Simulation summary

PBEsol gives delafossite YCuO2 (R-3m) a K0 of 128 GPa.

HSE06 predicts that CrHfCN (#43) has a net spin moment of 0.71 μ_B/atom.

r2SCAN predicts that Heusler MnNi2Sb (#225) (remark: without LO-TO splitting) has an ω_max(Γ) of 204 cm⁻¹.

vdW-DF2 predicts that Nb7Ir (#166) has an electronic DOS in a window of about ±0.4 eV centered on the Fermi energy of 0.848 states/eV per atom.

SevenNet-0 (machine-learned potential) gives Lu2Nb2SiO9 (#12) a formation enthalpy of -2.93 eV atom⁻¹.

Measurements on unstrained CuZn (Pm-3m) find a volume of 12.77 Å³/atom (diffraction). WC gives beta′-CuZn (+0.75% biaxial strain in the (111) plane) a cell volume per atom of 12.5 Å3/atom.

PET-MAD-S 1.6 (machine-learned potential) predicts that Cs2MgSnTe4 (#121) has a C44 of 8.83 GPa, a VRH Poisson's ratio of 0.260, a polycrystalline P-wave velocity of 2.515 km s⁻¹, a transverse sound velocity vt of the polycrystalline aggregate of 1.432 km s⁻¹ and an elastic Debye temperature θD of 138.7 K.

Experiment gives MnN (theta-MnN, tetragonally distorted NaCl type, I4/mmm) an ordered moment of 3.3 μB (for Mn, 300 K, neutron powder diffraction). HSE06 predicts that MnN (I4/mmm) has an electronic DOS in a window of about ±0.4 eV centered on the Fermi energy of 0.208 states/eV per atom and a largest on-site spin moment of 3.562 μ_B.

SCAN gives an isolated sheet of ScAlCl6 (+1.5% biaxial strain in its plane) an EA of 4.15 eV.

PBEsol predicts that pyrochlore In2Si2O7 (at 10 GPa) has an electron effective mass m* of 0.29 mₑ.

Experiment gives ZnSe (F-43m) a volume of 22.55 Å³/atom (diffraction). PBEsol predicts that ZnSe (#194) has a cell volume per atom of 18.5 Å3/atom.

PBEsol gives SbGaO3 (#8) a formation enthalpy of -1.62 eV atom⁻¹.

PBEsol gives HfTa2WC3 (#160) a cell volume per atom of 12.2 Å3/atom.

PBEsol predicts that YTi2Ir2 (I4/mmm) (remark: without LO-TO splitting) has an ω_max(Γ) of 304 cm⁻¹.

PBEsol+D3 gives ordered GaSb0.5As0.5 (#31) (remark: doubtful: it includes the strain energy of another functional's geometry) an energy difference ΔE with respect to the Cmmm ordered configuration of 8.064 meV atom⁻¹.

r2SCAN predicts that alpha-MnSO4 has a net spin moment of 0.83 μ_B/atom.

TPSS gives Ga2Si2O7 (#12) a cell volume per atom of 10.6 Å3/atom.

r2SCAN gives ZnGaSiN3 (Cc) an a-axis lattice constant of 9.377 Å, a unit-cell parameter b of 5.426 Å, a unit-cell parameter c of 5.038 Å, a crystallographic density Dx of 5.317 g/cm3, an average nearest-neighbor distance of 1.810 Å and an interaxial angle β in the conventional cell of 90.03 °.

HSE06 predicts that MnReIr8 (#83) (spins up-up-down) has a calculated Eg of 0.00 eV.

PBEsol gives Al2SSeTe (#1) (P1 order with 52% unlike pairs) (remark: doubtful: it relaxed to a cell whose proportions differ from the given one's by over 8%) a formation enthalpy of -0.71 eV atom⁻¹.

As measured, Ta0.75Nb0.25 (alloy, Im-3m) has a Debye temperature of 260 K. PET-MAD-S 1.6 (machine-learned potential) predicts that ordered Ta0.75Nb0.25 (#63) has a G_Hill of 29.16 GPa, a Young's modulus E in the Hill approximation of 81.27 GPa, a VRH Poisson's ratio of 0.394, a polycrystalline P-wave velocity of 3.385 km s⁻¹, a transverse sound velocity vt of the polycrystalline aggregate of 1.418 km s⁻¹ and an elastic Debye temperature θD of 181.5 K.

PBEsol predicts that CsCl3 (#166) has an electron effective mass m* of 1.80 mₑ.

PET-OMAD-S+D3(BJ) (machine-learned potential) gives ZnAs2Te (#160) a C44 of 26.72 GPa and a VRH Poisson's ratio of 0.309.

SevenNet-0 (machine-learned potential) gives Ca2BiNbO6 (#12) (-1% uniaxial strain along [010]) a cell volume per atom of 14.3 Å3/atom.